Q: What does DFT-r2SCAN give for Nb3Co2Cu (No. 164) (-2% uniaxial strain along [11-20])?
A: The volume is 14.1 Å³/atom.

Q: What does MACE-MPA-0 (machine-learned potential) give for Ba2VO4 (No. 139) (+1% biaxial strain in the (100) plane)?
A: The volume is 16.0 Å³/atom.

Task: estimate the DFT-HSE06 result for Rb5TlC2O6F2 (No. 6).
Answer: volume 19.5 Å³/atom

Q: What does DFT-r2SCAN give for Ga3PN2 (Cmc21)?
A: The volume is 13.9 Å³/atom.

Q: What does DFT-PBEsol give for YCuSi (No. 189)?
A: The volume is 17.4 Å³/atom.
In experiments on YCuSi (P63/mmc), the volume is 18.49 Å³/atom (diffraction).

Task: estimate the r2SCAN+D3(BJ) result for TiTaSe (No. 129).
Answer: volume 18.2 Å³/atom

Task: estimate the HISS result for Cd3Mg2Se2Te3 (No. 160).
Answer: volume 31.6 Å³/atom

Task: estimate the r2SCAN+SOC result for ZrTe (P-6m2).
Answer: volume 24.3 Å³/atom
As measured, it has a volume of 23.68 Å³/atom (diffraction).

Task: estimate the DFT-r2SCAN result for Zn4SSe2Te (No. 115).
Answer: volume 23.3 Å³/atom

Task: estimate the HSE12 result for Ge4Si3C (Pm) (-1.2% biaxial strain in the (100) plane).
Answer: volume 18.2 Å³/atom

Q: What does PET-OMat-S (machine-learned potential) give for Ni2HfAs2 (No. 164)?
A: The volume is 16.2 Å³/atom.

Task: estimate the DFT-r2SCAN result for MgCu2Al (C2/m).
Answer: volume 13.8 Å³/atom

Task: estimate the DFT-r2SCAN result for B19 MoIr (No. 51).
Answer: volume 14.8 Å³/atom
In experiments on it, the volume is 14.64 Å³/atom (diffraction).

Q: What does vdW-DF3-opt1 give for Ti4PAsBiSb (P2/m) (+3% biaxial strain in the (001) plane)?
A: The volume is 19.3 Å³/atom.

Task: estimate the DFT-HSE06 result for BaSrPd2P2 (P-3m1).
Answer: volume 23.1 Å³/atom

Task: estimate the DFT-HSE06 result for In3Al2GaSb6 (No. 157) (+1.5% biaxial strain in the (0001) plane).
Answer: volume 32.8 Å³/atom

Q: What does rVV10 give for In2BaCl2Br2 (C2/m)?
A: The volume is 36.3 Å³/atom.

Q: What does DFT-r2SCAN give for InAl2PAs2 (No. 156)?
A: The volume is 23.8 Å³/atom.

Q: What does WC give for Si5C3Ge2 (No. 119)?
A: The volume is 14.1 Å³/atom.

Q: What does PET-OMAD-S (machine-learned potential) give for ZnTe (No. 186)?
A: The volume is 28.0 Å³/atom.
As measured, ZnTe (F-43m) has a volume of 28.08 Å³/atom (diffraction).

Q: What does rVV10 give for ScBiSb2Se2Te4 (Pm) (+1.5% biaxial strain in the (010) plane)?
A: The volume is 32.6 Å³/atom.

Q: What does DFT-PBEsol give for Ti3Ru4Ta (No. 47)?
A: The volume is 14.5 Å³/atom.

Q: What does MACE-MPA-0+D3(BJ) (machine-learned potential) give for MgZrN2 (No. 166) (-1% biaxial strain in the (0001) plane)?
A: The volume is 11.1 Å³/atom.

Task: estimate the PET-MAD-S 1.6 (machine-learned potential) result for NaLi5TePo2 (No. 44).
Answer: volume 25.9 Å³/atom